DFT results

- KVCl6 (space group R-3, no. 148): HSE calculated E_g (direct) 1.94 eV
- NbOI3 (space group Cm): r²SCAN+rVV10 calculated E_g (direct) 1.57 eV
- BeSiPON3 (space group P2_1/m, no. 11): HSE calculated E_g (direct) 4.77 eV
- BiMgSbO6 (space group P4_2nm, no. 102): HSE calculated E_g (direct) 1.78 eV, calculated E_g (with SOC) 1.82 eV
- defect chalcopyrite HgIn2Te4: HSE calculated E_g (direct) 1.30 eV; vs experiment: band gap 0.86 eV
- Mg2SiTe4 (space group I-4, no. 82): HSE calculated E_g (direct) 2.31 eV
- CuHg2GaTe4 (space group I-42m): HSE calculated E_g (direct) 0.59 eV, calculated E_g (with SOC) 0.31 eV, D_calc 6.93 g/cm^3, formation energy with respect to competing phases 14 meV/atom
- BiMgSbTeO8 (space group C2, no. 5): HSE calculated E_g (direct) 3.50 eV
- Cs2Cd2Te3 (space group P4_12_12, no. 92): HSE calculated E_g (direct) 1.50 eV
- TiGeO4 (space group Cmmm): r²SCAN+U calculated E_g (direct) 1.86 eV
- CsPaI6 (space group R-3m, no. 166): HSE calculated E_g (direct) 2.23 eV, calculated E_g (with SOC) 2.03 eV
- KNa5AlAs3 (space group P-1, no. 2): HSE calculated E_g (direct) 1.36 eV